Calculated properties

At the DFT (PBE) level, a sheet of Al5GaSe6 (remark: doubtful: the cell and its end members may not have kept one structure) shows an energy of mixing from GaSe and AlSe as such sheets of -3.226 meV/atom. According to DFT (LDA), the (110) surface of LiMg2Ga (Fm-3m) (4.6 Å film) has a work function of 3.87 eV. According to DFT (LDA), luzonite-type Ga3InP4 has a shear modulus (Hill average) of 48.57 GPa, a Young's modulus (Hill average) of 122.2 GPa, an energy of mixing from InP and GaP in the F-43m structure of 21.93 meV/atom, a Poisson's ratio (Hill average) of 0.258, a Vickers hardness (empirical estimate) of 7.334 GPa and a longitudinal speed of sound in a polycrystal of 5.795 km/s. According to revPBE, the (110) surface plane of barium yttrium tantalum oxide (Ba2YTaO6) (Fm-3m) (11.9 Å thick) (remark: doubtful: it includes the strain energy of another functional's geometry) has a surface energy of 1.15 J/m2. At the SevenNet-l3i5 (machine-learned potential) level, a neutral vacancy on the Cs sublattice (VCs) in CsBrF4 (Immm) (24 atoms per supercell, pure elements as reference) shows a defect formation energy of 4.89 eV. At the PET-OMat-S+D3(BJ) (machine-learned potential) level, In5P4Sb (R3m) shows an energy of formation of -0.12 eV/atom. At the rev-vdW-DF2 level, a neutral Mo-on-S antisite defect (MoS) (next to 3 Mo) in tungsten molybdenum sulfide (WMoS4) (P-6m2) (supercell size: 24 atoms) shows a net spin moment of the cell of 2.003 μB and a largest spin moment on one atom of 1.656 μB. According to DFT (PBE), neutral interstitial Te (Te_i) in cadmium mercury zinc telluride (CdHgZnTe3) (Imm2) (30 atoms per supercell, pure elements as reference) has a defect formation energy of 1.54 eV. At the WC level, the (110) surface plane of chalcopyrite InCuSe2 (I-42d) (6.1 Å thick) shows an ionization energy of 4.99 eV. Measurements on InCuSe2 (I-42d) find an ionisation energy of 5.65 eV (single crystal, (011) face, photoelectron spectroscopy). According to DFT (PBE), the (110) surface of rock-salt TiN (Fm-3m) (8.9 Å film) (remark: doubtful: it includes the strain energy of another functional's geometry) has a surface energy of 2.61 J/m2. At the PW91 level, the (010) surface plane of cobalt platinum silicide (CoPtSi2) (Pmc2_1) (5.9 Å thick) shows a density of states within about 0.2 eV of the Fermi level of 0.472 states/eV per atom. At the DFT (PBEsol) level, lead tin selenide (Pb2SnSe3) (P2/m) shows a lattice constant a of 6.037 Å, a lattice constant b of 6.068 Å and a lattice constant c of 9.553 Å.